Simulation summary

According to PBEsol+DMFT, ordered Hf0.5Ti0.5GeSi (C2) has a largest paramagnetic-state d-shell local moment at long times of 0.074 μB, a max. d-shell μ_inst of 1.621 μB and a quasi-particle mass in units of the bare band mass of 1.064.

According to r²SCAN, YInO3 (Pnma) (+3% biaxial strain in the (001) plane) has a V/N of 13 Å³/atom. In experiments on unstrained YInO3 (P63cm), the volume is 13.86 Å³/atom (diffraction).

According to PET-OMat-S (machine-learned potential), Ir2RhAl3 (Cmmm) (remark: without LO-TO splitting) has an ω_max(Γ) of 349 cm⁻¹.

At the HSE level, Al4AsSb3 (Pmm2) shows a ΔHf of -0.4 eV/atom.

According to HSE, ordered GeS0.5Te0.5 (Cm) (-0.5% equibiaxial strain in (001)) has a V/N of 24 Å³/atom.

At the HSE level, tetragonal BaO2 (under uniaxial strain of +1.5% in the [110] direction) shows a computed Eg^dir of 3.757 eV, an elastic strain energy of 1.126 meV atom⁻¹ and an applied uniaxial stress (σ > 0 for tension) of 1.651 GPa.

At the WC level, BaInCu2 (R3m) shows a ΔHf of -0.1 eV/atom.

At the AM05 level, MnCuGa (P63/mmc) (+2.4% biaxial strain in the (11-20) plane) shows a density of electronic states g(E) within roughly 0.2 eV on either side of the Fermi level of 0.689 states/eV per atom, a spin polarization P close to the Fermi level of -44.04 % and a max. atomic spin moment ms of 3.258 μB.

At the GGA-PBEsol level, Mg2ZnSe2Te (I-4m2) shows a ΔHf of -0.9 eV/atom.

According to WC, Li3As (Pm-3n) has a computed Eg^dir of 0.925 eV.

According to LAK, Li3SbSe2Te2 (Cmm2) (remark: doubtful: it includes the strain energy of another functional's geometry) has a ΔHf of -0.7 eV/atom.

At the MACE-MPA-0 (machine-learned potential) level, HfTaAlC (P-6m2) shows a V/N of 15 Å³/atom.

At the HISS level, LaSeO3Cl (P21/m) (remark: without LO-TO splitting) shows an ω_max(Γ) of 923 cm⁻¹.

At the GGA-PBEsol level, AgSr2Br5 (C2/c) shows an average electron effective mass of 0.31 m0.

According to r2SCAN+D3(BJ), HfS3 (P21/m) (under uniaxial strain of +1.5% in the [010] direction) has a V/N of 21 Å³/atom.

At the GGA-PBEsol level, GdSnN (P4/nmm) (at 1 GPa) shows a lattice constant a of 4.032 angstrom, a unit-cell parameter c of 7.668 angstrom, a mass density of 7.725 g/cm^3, an avg. NN distance rNN of 2.529 angstrom, a shortest Sn–neighbor distance in the first coordination shell of 3.122 angstrom and a distance from Sn to its farthest first-shell neighbor of 3.122 angstrom.